r2SCAN predicts that trigonal ordered Ga0.5Al0.5P (space group No. 156) (-3% axial strain in the [11-20] direction) (remark: without LO-TO splitting) has a highest phonon wavenumber at q = 0 (without LO–TO splitting) of 451 cm⁻¹. PBEsol gives defect chalcopyrite CdAl2S4 (space group I-4) (at 6 GPa) (remark: without LO-TO splitting) a highest phonon wavenumber at q = 0 (without LO–TO splitting) of 497 cm⁻¹. As measured, CdAl2S4 (I-4) at ambient pressure has a highest zone-centre phonon of 449 cm⁻¹ (single crystal, Raman scattering).